Calculated properties

The (10-11) facet of NiFe (R-3m) (4.3 Å film) was studied in r²SCAN, where its work function φ equals 4.58 eV.
Within GGA-PBEsol, the (111) facet of Fe (iron) (Fm-3m) (17.7 Å film) (remark: doubtful) is found to have a work function φ of 5.27 eV. As measured, Fe (Im-3m) has a work function of 4.81 eV ((111) face).
Within GGA-PBEsol, the (100) facet of TiNiGe$_2$ (Pmn2$_1$) (3.9 Å film) is found to have a work function φ of 4.52 eV.
Within GGA-PBE, the (11-20) surface of HfTaC2 (R-3m) (4.8 Å film) is found to have a work function φ of 3.83 eV.
Within r²SCAN, the (110) surface of MnRhP4 (P2/m) (9.7 Å film) (remark: doubtful) is found to have a work function φ of 5.06 eV.
Within GGA-PBE, the (110) facet of NbTaC$_2$ (P4/mmm) (6.7 Å film) is found to have a work function φ of 3.59 eV.
Within rev-vdW-DF2, a 2D sheet of FeBi$_2$Se$_4$ (R-3m) (1 layer) is found to have a work function φ of 5.09 eV.
The (010) facet of BaSrCuO$_3$ (Imm2) (4.0 Å film) was studied in GGA-PBE, where its work function φ equals 2.68 eV.